DFT results

Q: What does GGA-PBEsol give for monoclinic ordered Al₁.₅Ga₀.₅Se₃ (space group Cm)?
A: The V/N is 27.3 Å3/atom.

Q: What does GGA-PBEsol give for orthorhombic TiNbAl₃Pt₃ (space group Pmm2)?
A: The formation enthalpy is -0.66 eV per atom.

Task: estimate the r²SCAN result for monoclinic ZrTiB (space group Cm).
Answer: V/N 15.1 Å3/atom

Task: estimate the HISS result for the (110) surface of Ca2ZnGa6 (space group C2/m) (20.1 Å film).
Answer: theoretical bandgap energy 0.00 eV

Task: estimate the GGA-PBEsol result for a (100)-oriented slab of Pd₇Cu₅ (film thickness ca. 7 Å, Miller–Bravais indices {10-10} in the hexagonal parent, Ni substitution at the outermost Cu positions).
Answer: density of electronic states g(E) within roughly 0.2 eV on either side of the Fermi level 1.383 states/eV per atom, spin polarisation in the vicinity of the Fermi level -37.88 % and largest local spin magnetic moment μ_spin 0.863 μB

Task: estimate the HISS result for a Cu dopant on an Al site (site 5 of 7) in triclinic WAl₄ (space group P1) (substitution level 1/24).
Answer: density of electronic states g(E) within roughly 0.4 eV on either side of the Fermi level 0.198 states/eV per atom

Q: What does PET-OMat-S (machine-learned potential) give for hexagonal Mn₄GaC₂As (space group P6̄m2)?
A: The bulk modulus B is 183 GPa.

Task: estimate the PET-OMat-S (machine-learned potential) result for a neutral Pd vacancy in hexagonal SrPdTe (space group P6₃/mmc) (24-atom simulation cell, with respect to the elemental phases).
Answer: formation enthalpy 0.18 eV

Q: What does r2SCAN+D4 give for luzonite Cu₃AsS₄?
A: The density of electronic states g(E) within roughly 0.4 eV on either side of the Fermi level is 0.165 states/eV per atom.

Q: What does GGA-PBEsol give for the (101̄0) surface of trigonal Y₂ZrZn₃ (space group P3̄m1) (t_film = 12.6 Å)?
A: The vacuum work function is 3.16 eV.

Task: estimate the r2SCAN+SOC result for a neutral Ca vacancy in cubic Ca₃Ir₄Ge₄ (space group I4̄3m) (33-atom simulation cell, with respect to the elemental phases) (remark: doubtful: it includes the strain energy of another functional's geometry).
Answer: formation enthalpy 2.71 eV

Q: What does LDA give for Rh substituting for W in 2H-WSe2 (space group P63/mmc) (1 in 8) (remark: doubtful: it includes the strain energy of another functional's geometry)?
A: The ΔE_sub is 2.47 eV.

Task: estimate the HSEsol result for the (100) surface of monoclinic Sc₃Zn₇Ga₂ (space group C2/m) (t_film = 12.7 Å) (remark: doubtful: it includes the strain energy of another functional's geometry).
Answer: surface energy 1.23 J/m²

Q: What does LDA give for the (100) surface of orthorhombic Y₂S₂Se (space group Immm) (t_film = 12.0 Å)?
A: The electron affinity (EA) is 3.58 eV.

Q: What does LDA give for monoclinic ordered Ge₁.₅Si₃.₅C (space group Cm)?
A: The density of electronic states g(E) within roughly 0.4 eV on either side of the Fermi level is 0.067 states/eV per atom.

Q: What does PBEsol+DMFT give for LaTiPt2Zn (space group I-4m2)?
A: The long-time d-shell moment in the paramagnet (maximum over sites) is 0.328 μB, the maximum instantaneous local moment of a d shell is 1.645 μB and the mass enhancement factor is 1.162.

In the lab, undoped InSe (P-6m2) shows a band gap of 1.31 eV (4 K, near-band-edge photoluminescence peak).
Task: estimate the HSE result for Pd substituting for Se (site 1 of 2) in ε-InSe (space group P-6m2) (1 in 16).
Answer: theoretical largest gap near E_F 1.295 eV and theoretical energy of the lowest unoccupied state relative to the highest occupied state 1.295 eV

Task: estimate the HSE result for a H dopant on an O site in rock salt BaO (space group Fm3̄m) (substitution level 1/16) (remark: doubtful).
Answer: net spin magnetic moment per cell 0.250 μB and largest local spin magnetic moment μ_spin 0.003 μB

Q: What does GLLB-SC give for monoclinic BeZnCd₈S₄Te₆ (space group Pm)?
A: The electron band mass is 0.12 m_e.

Task: estimate the LDA result for SrCuF4 (space group I4/mcm).
Answer: largest local spin magnetic moment μ_spin 0.001 μB

Q: What does GGA-PBEsol give for a neutral O vacancy (next to 1 Nb) in tetragonal VNbMo₂O₁₀ (space group P4mm) (28-atom simulation cell, with respect to the elemental phases) (remark: doubtful)?
A: The formation enthalpy is 5.11 eV.

Task: estimate the GGA-PBEsol result for trigonal SrCaNi₃ (space group P3m1).
Answer: bulk modulus B 42 GPa

Q: What does HSE give for the (112̄0) surface of hexagonal Hf₄GeC₂P (space group P6̄m2) (t_film = 8.3 Å) (remark: doubtful: it includes the strain energy of another functional's geometry)?
A: The surface energy is 2.36 J/m².

Q: What does MS-B86bl give for a Zn dopant on a Nb site (site 1 of 3) in 4Ha-NbSe₂ (6.25% Zn substitution) (remark: doubtful: the cells may differ in a second way, such as a distortion that only some of them made, so their differences needn't come from the stated change)?
A: The density of electronic states g(E) within roughly 0.4 eV on either side of the Fermi level is 0.639 states/eV per atom.

Task: estimate the HSE result for the (100) surface of YPd2Si (space group Pnma) (10.9 Å film) (remark: doubtful: it includes the strain energy of another functional's geometry).
Answer: surface energy 1.71 J/m²

Q: What does r²SCAN give for orthorhombic ZrTaCo₂Ni₂ (space group Imm2) (remark: doubtful: the average over energy may be far from the value at the Fermi level itself, and can even change the other way)?
A: The density of electronic states g(E) within roughly 0.4 eV on either side of the Fermi level is 1.090 states/eV per atom.

Q: What does evGW0@r2SCAN give for orthorhombic Ag₂GeSeTe₂ (space group Cmc2₁)?
A: The theoretical bandgap energy is 0.64 eV.

Q: What does r²SCAN give for a neutral N vacancy (site 1 of 3) in Hf3CN2 (space group P4/mmm) (48-atom cell)?
A: The average outward displacement of the defect's nearest neighbors is 0.040 Å and the maximum host-atom displacement Δr_max is 0.081 Å.

Task: estimate the mBEEF result for a Ti dopant on a Ta site in hexagonal Ta₂NbN₃ (space group P6₃/mmc) (substitution level 1/16).
Answer: density of electronic states g(E) within roughly 0.4 eV on either side of the Fermi level 0.282 states/eV per atom

Task: estimate the GGA-PBEsol result for tetragonal In₄GaAs₄N (space group I4/m).
Answer: formation enthalpy 0.08 eV per atom

Q: What does r²SCAN give for Ru substituting for Co in CoPt9Pd2 (space group P4/mmm) (1 in 4) (remark: not the ground state; doubtful)?
A: The net spin magnetic moment per cell is 16.11 μB.

In the lab, Sm2Ti2O5S2 (I4/mmm) shows a = 3.819, c = 22.964 Å (diffraction).
Task: estimate the GGA-PBEsol result for tetragonal Sm₂Ti₂O₅S₂ (space group I4/mmm).
Answer: a-axis length 3.793 Å, lattice constant c 22.82 Å, density 5.467 g/cc, mean nearest-neighbor separation 2.158 Å and minimum atomic pair distance r_min 1.795 Å